A Ga_Al center in Ta3Al2C (P4132) (1/8 substitution) was studied in r²SCAN, where its unit-cell edge length a equals 7.058 Å, its average nearest-neighbor distance at the 12-coordinate dopant site equals 2.867 Å and its volume change per atom equals -0.214 %.

A Nb_V center in α-Zn3V2O8 (1/4 substitution) was studied in r²SCAN, where its unit-cell edge length a equals 6.082 Å, its b-axis lattice constant equals 11.67 Å, its unit cell dimension c equals 8.307 Å, its average nearest-neighbor distance at the 4-coordinate dopant site equals 1.859 Å and its volume change per atom equals 2.391 %.

InGa3BP5 (R3m) was studied in HSE, where its unit-cell edge length a equals 3.799 Å, its unit cell dimension c equals 47.08 Å, its theoretical density equals 4.145 g/cc, its mean distance to the closest neighbouring atom equals 2.268 Å and its minimum interatomic distance equals 1.954 Å.

Al3P2Sb (I-4m2) was studied in r²SCAN, where its unit-cell edge length a equals 4.035 Å and its unit cell dimension c equals 17.12 Å.

A Se_S center (6-fold site) in RaCrS2 (P4/nmm) (1/16 substitution) was studied in GGA-PBEsol, where its unit-cell edge length a equals 4.605 Å, its unit cell dimension c equals 9.130 Å, its mean dopant–nearest-neighbour distance equals 2.487 Å and its volume change per atom equals 0.728 %.

Within r2SCAN+D3(BJ), HfNb2Te6 (C2/m) is found to have a unit-cell edge length a of 14.89 Å, a b-axis lattice constant of 3.702 Å, a unit cell dimension c of 9.478 Å, a theoretical density of 7.581 g/cc, a mean distance to the closest neighbouring atom of 2.767 Å and a β angle of the conventional unit cell of 108.7 °.

Within GGA-PBEsol, a Cl_O center in NiAl2O4 (I41/amd) (1/16 substitution) is found to have a unit-cell edge length a of 5.807 Å, a unit cell dimension c of 8.079 Å, an average nearest-neighbor distance at the 4-coordinate dopant site of 2.347 Å and a volume change per atom of 3.660 %.

Within HSE, CdZn5S3Se3 (Cm) is found to have a unit-cell edge length a of 14.77 Å, a b-axis lattice constant of 3.979 Å and a unit cell dimension c of 9.511 Å.

Cr3FeB2 (Fmm2) was studied in GGA-PBEsol, where its unit-cell edge length a equals 4.176 Å, its b-axis lattice constant equals 7.106 Å, its unit cell dimension c equals 7.188 Å, its theoretical density equals 7.270 g/cc, its mean distance to the closest neighbouring atom equals 2.135 Å and its average distance from Fe to its 15 nearest neighbors equals 2.476 Å.

Within r2SCAN+rVV10, h-BN (P63/mmc) is found to have a unit-cell edge length a of 2.502 Å, a unit cell dimension c of 6.461 Å, a theoretical density of 2.352 g/cc, a mean distance to the closest neighbouring atom of 1.445 Å and an average interlayer spacing of 3.231 Å. Measurements on BN (P63/mmc) find a = 2.504, c = 6.66 Å and a density of 2.27 g/cm³ (h-BN).

A Li_Pd center (10-fold site) in Ca2Pd6Sb (C2/m) (1/24 substitution) was studied in r²SCAN, where its unit-cell edge length a equals 9.904 Å, its b-axis lattice constant equals 5.696 Å, its unit cell dimension c equals 6.272 Å, its average nearest-neighbor distance at the 10-coordinate dopant site equals 2.816 Å and its volume change per atom equals -0.003 %.

An Al_Fe center in Fe3Pt (Pm-3n) (1/24 substitution) was studied in r²SCAN, where its unit-cell edge length a equals 4.726 Å, its average nearest-neighbor distance at the 14-coordinate dopant site equals 2.758 Å and its volume change per atom equals 0.177 %.